First-principles data

When monoclinic Ta5MoC6 (space group C2/m, No. 12) (at p = 10 GPa) is calculated with PBEsol, the calculated band gap is 0.00 eV.
When orthorhombic ZrTi2TaSi4 (space group Pmmm, No. 47) (at p = 16 GPa) is calculated with PET-OMat-S (machine-learned potential), the volume is 14.4 Å³ per atom.
When rhombohedral ordered CdSe0.5Te0.5 (space group R3m, No. 160) (+3% (0001) biaxial strain, out-of-plane dimension fixed) is calculated with Stillinger-Weber (force field), the lowest optical phonon at the zone centre (negative if imaginary) is 61.48 cm⁻¹.
We ran PBE on orthorhombic CSi3O8 (space group Fmm2, No. 42) (remark: doubtful) and found that its hole mass (harmonic mean over directions) is 1.493 m_e.
We ran PBE on orthorhombic FeIrNi2 (space group Pmm2, No. 25) (at p = 6 GPa) and found that its lattice constant a is 3.591 Å, its lattice constant b is 3.652 Å, its lattice constant c is 7.226 Å, its density is 12.81 g/cm³, its mean distance to the nearest neighbour is 2.509 Å and its shortest distance from Ir to its first shell of neighbours is 2.543 Å.
We ran PBEsol on trigonal CuCd2Zn5O8 (space group P3m1, No. 156) and found that its calculated band gap is 0.00 eV.
We ran PBE on tetragonal Pb4SnSe5 (space group I4/mmm, No. 139) ((001) in-plane biaxial strain of -1.2%) and found that its energy relative to the unstrained cell is 3.581 meV/atom and its mean in-plane stress, positive in tension is -1.650 GPa.
When trigonal MoZrC2 (space group P3m1, No. 156) is calculated with r²SCAN, the volume is 13.3 Å³ per atom.
When tetragonal CaAl2ZrO6 (space group P4/mmm, No. 123) (in the SrAl2ZrO6 lattice) is calculated with r²SCAN, the mean electron mass is 0.66 electron masses.
When Sr2HfRuO6 (space group I4/m) is calculated with PBE, the energy of formation is -2.61 eV per atom.
We ran TPSS on Al3PAs2 (space group Imm2) (on the lattice of Ga3PAs2) and found that its calculated band gap is 1.51 eV.
We ran vdW-DF-C09 on zincblende gallium monophosphide (space group F-43m, No. 216) (remark: without LO-TO splitting) and found that its top optical phonon is 357 cm⁻¹. Experiment gives it a highest zone-centre phonon of 367 cm⁻¹ (zinc blende, Raman spectroscopy).
We ran LDA on Li2SrTa2O7 (space group I4/mmm) (+2.4% biaxial strain in the (001) plane) and found that its lowest optical phonon at the zone centre (negative if imaginary) is -65.10 cm⁻¹.
When tetragonal NbWO5 (space group I4mm, No. 107) is calculated with PBEsol, the density of states within about 0.2 eV of the Fermi level is 0.273 states/eV per atom.
When tetragonal Mn3Fe3Co2 (space group P-4m2, No. 115) is calculated with PBEsol (remark: doubtful), the volume is 11.0 Å³ per atom.
We ran SevenNet-0 (machine-learned potential) on monoclinic ordered ZnGe0.5Si0.5N2 (space group Pc, No. 7) (uniaxially strained by +2% along [001]) and found that its volume is 11.2 Å³ per atom.
When monoclinic RuPtGeSi (space group P21, No. 4) is calculated with PBEsol, the energy of formation is -0.44 eV per atom.
When BaLaFe2O6 (space group Fm-3m) is calculated with LDA, the net moment is 0.61 μB per atom.
We ran r²SCAN on cubic MgIr2Ge (space group Fm-3m, No. 225) (remark: without LO-TO splitting) and found that its top optical phonon is 346 cm⁻¹.
When tetragonal MnAu2 (space group I4/mmm, No. 139) ((001) in-plane biaxial strain of +0.8%) is calculated with PBEsol, the volume is 16.2 Å³ per atom.
We ran PBEsol on rutile tin(IV) oxide (space group P42/mnm, No. 136) ((110) in-plane biaxial strain of +1.2%) and found that its volume is 12.4 Å³ per atom. In the lab, unstrained SnO2 (P42/mnm) shows a volume of 11.92 Å³/atom (diffraction).
We ran r2SCAN+D3(BJ)-ATM on monoclinic TaIrO4 (space group P21/c, No. 14) (at p = 5 GPa) (remark: doubtful) and found that its hole mass (harmonic mean over directions) is 1.151 m_e.
We ran PBE on hcp thulium ((0001) in-plane biaxial strain of -1.5%) and found that its largest spin moment on one atom is 1.212 μB. Measurements on unstrained Tm (hexagonal, P63/mmc) find an ordered moment of 7 μB (for Tm, neutron diffraction).
We ran r²SCAN on tetragonal ordered Ge0.75Sn0.25Te (space group P4/mmm, No. 123) and found that its volume is 28.1 Å³ per atom.
We ran HSEsol on SiGe (space group Pmma) and found that its calculated smallest direct gap is 1.115 eV.
We ran LDA on hexagonal KMo3S3 (space group P63/m, No. 176) and found that its lattice constant a is 8.506 Å, its lattice constant c is 4.367 Å, its density is 5.135 g/cm³ and its mean distance to the nearest neighbour is 2.563 Å. In the lab, it shows a = 8.82, c = 4.44 Å.
We ran PBE on monoclinic W3Re (space group P2/m, No. 10) ((001) in-plane biaxial strain of +1%) and found that its volume is 16.0 Å³ per atom.
When C14 HfFe2 is calculated with LDA, the density of states within about 0.4 eV of the Fermi level is 1.104 states/eV per atom, the spin polarisation near the Fermi level is -8.17 % and the largest spin moment on one atom is 1.578 μB.
When trigonal Hf3SSe5 (space group P3m1, No. 156) is calculated with PBE+D3(BJ) (remark: without LO-TO splitting), the top optical phonon is 302 cm⁻¹.
When Ti2SiGe (space group Pmmm) is calculated with LDA, the lowest optical phonon at the zone centre (negative if imaginary) is 93.08 cm⁻¹.
We ran PBE on Ag3Sn4 (space group Amm2) (on the lattice of Ag3In4) and found that its density of states within about 0.2 eV of the Fermi level is 0.440 states/eV per atom.
When tetragonal TaCu (space group P4/mmm, No. 123) is calculated with PET-OMAD-S (machine-learned potential), the elastic constant C44 is 98.32 GPa.